First-principles data

According to r²SCAN, ordered SnS₀.₂₅Se₀.₇₅ [C2/m] (-1.6% [001] uniaxial strain) has a largest Sn–ligand distance in the first coordination shell of 3.006 angstrom and a strain averaged over the two transverse directions of 0.500 %.
At the PET-MAD-S 1.6 (machine-learned potential) level, CaB2S4 [I4/m] shows a B0 of 37 GPa.
According to N12, PbCd₃S₃Se [R3m] (4 GPa) has a calculated Eg of 1.3 eV.
According to PBEsol, Pt₄NiAg [P4/mmm] (AFM stacking of FM (100) layers) has a magnetic moment per atom of 0.0 μB/atom.
At the MACE-MPA-0 (machine-learned potential) level, CoNiInSb [Pmma] shows a volume per atom of 17 Å³/atom.
According to PET-OMat-S (machine-learned potential), YScRh₂Te₂ [P4̄m2] has an E_f of -1.1 eV per atom.
According to PBEsol, Li₂RuO₃ [Immm] (remark: doubtful) has a volume per atom of 9 Å³/atom.
According to PBE, Dy₅Mn₉As₇ [P6̄] has a lattice constant a of 10.20 angstrom and a unit-cell edge length c of 3.921 angstrom.
According to HSE06, Hf9Pd11 [I4/m] (remark: doubtful: it includes the strain energy of another functional's geometry) has an E_f of -0.8 eV per atom.
At the PBEsol level, BaSrPdAg₃Ga₄ [I2₁2₁2₁] (under uniaxial strain of +4.5% in the [001] direction, other dimensions fixed) shows an electronic DOS in a window of about ±0.4 eV centered on the Fermi energy of 0.542 states/eV per atom, an elastic strain energy of 10.73 meV per atom and a σ_uniaxial (tensile > 0) of 3.455 GPa.
According to PBEsol, Fe₃Te₄ [C2/m] (remark: not the ground state) has a volume per atom of 19 Å³/atom.
At the HSE06 level, CsBr₃ [R3̄m] shows an E_f of -1.1 eV per atom. In the lab, CsBr3 (Pnma) shows a formation enthalpy of -432.6 kJ/mol (298.15 K, National Bureau of Standards evaluation of measurements).
At the HSE06 level, CdGa₂AsPO₇ [R3] shows a ρ_calc of 4.421 g/cc, a mean distance to the closest neighbouring atom of 1.772 angstrom, a lattice constant a of 5.093 angstrom, a unit-cell edge length c of 23.56 angstrom and a mean bond length between the Cd site and its 6 nearest neighbours of 2.399 angstrom.
According to HSE06+D3, monoclinic benzene (C6H6) [P21/c] has a minimum first-shell distance around C of 1.083 angstrom and a largest C–ligand distance in the first coordination shell of 1.083 angstrom.
According to PBEsol, Rb₂SnCl₄ [C2/m] (remark: doubtful) has an average electron effective mass of 0.77 m₀.
According to vdW-DF3-opt2, AlB₂N₃ [P6₃/m] (remark: doubtful: it includes the strain energy of another functional's geometry) has an E_f of -1.1 eV per atom.
According to SG4, In₄NP₂As [Pm] (-2% isotropic strain within the (100) plane) has an elastic strain energy of 8.694 meV per atom and a half-trace of the in-plane stress tensor (compression negative) of -3.019 GPa.
According to EAM (force field), Zr₅Ni₂Au [P4̄m2] has a volume per atom of 20 Å³/atom.
At the DD-r2SCANH level, C₁₆H₄₈Ge₄Al₂P₂ [P1̄] shows a calculated minimum direct band gap of 6.832 eV.
At the r²SCAN level, GaBP2 [P-4m2] shows an average electron effective mass of 0.26 m₀.
According to r²SCAN, Sc2GaF9 [P-3m1] (remark: doubtful) has an average electron effective mass of 4.42 m₀.
At the r²SCAN level, Cd₂SnS₃ [C2/c] shows a ρ_calc of 5.611 g/cc, a mean distance to the closest neighbouring atom of 2.715 angstrom, a lattice constant a of 6.812 angstrom, a lattice constant b of 11.87 angstrom, a unit-cell edge length c of 6.809 angstrom and a cell angle beta (conventional cell) of 109.0 °.
According to RPA@r2SCAN, Ag₅NiSn₂ [R3m] (remark: doubtful: it includes the strain energy of another functional's geometry) has an E_f of 0.0 eV per atom.
At the PBEsol level, ordered Mg₀.₅Zn₀.₅O [Pmn2₁] shows a volume per atom of 12 Å³/atom.